- CuAgIn₂ (space group P-6m2, no. 187): PBE mean atomic volume 19.9 Å3/atom
- SI₂ (sulfur diiodide) (space group P4₂/mnm, no. 136), keeping the SeI₂ lattice: r2SCAN+D3(BJ) C13 0.03 GPa, C33 51.31 GPa, C44 0.97 GPa, Poisson's ratio (Voigt–Reuss–Hill average) 0.275
- NaO₃Cl (space group P2₁/m, no. 11): PBEsol+D3 me* 2.09 m_0
- TaK₃O₈ (space group I-42m, no. 121), under biaxial strain of -1.6% in the (001) plane: PBEsol strain energy 2.990 meV/atom, average in-plane stress (σxx + σyy)/2 (tensile > 0) -1.805 GPa
- LaBi2AlO6 (space group R3): PET-OMat-S (machine-learned potential) lowest ω_opt(Γ) (< 0 if imaginary) 72.81 cm⁻¹
- rutile-type ruthenium oxide, under 6 GPa: PET-OMat-S (machine-learned potential) mean atomic volume 10.4 Å3/atom; vs expt.: RuO2 (P42/mnm) at ambient pressure: volume = 10.45 Å³/atom (diffraction)
- HfNi2Si2 (space group I4/mmm): RPBE mean atomic volume 13.9 Å3/atom
- BiSnSbSe₄, 2D form: PBE (remark: doubtful) EA 5.04 eV
- Mg₅S₃SeTe (space group Imm2, no. 44): LDA me* 0.20 m_0
- LaAlO₃ (lanthanum aluminum oxide) (space group P3m1, no. 156): PBE (remark: doubtful: the cell is unstable against strain in DFT) C11 152.2 GPa, C12 116.0 GPa, C13 48.49 GPa, C33 56.61 GPa, C44 28.98 GPa
- Mo₂PS₂ (space group R-3m, no. 166): PBE+D3(BJ) D(E) averaged from about 0.2 eV below to about 0.2 eV above EF 0.642 states/eV per atom
- pyrochlore yttrium hafnate (space group Fd-3m, no. 227), -0.5% uniaxial strain parallel to [110]: PET-OMat-S (machine-learned potential) mean atomic volume 13.1 Å3/atom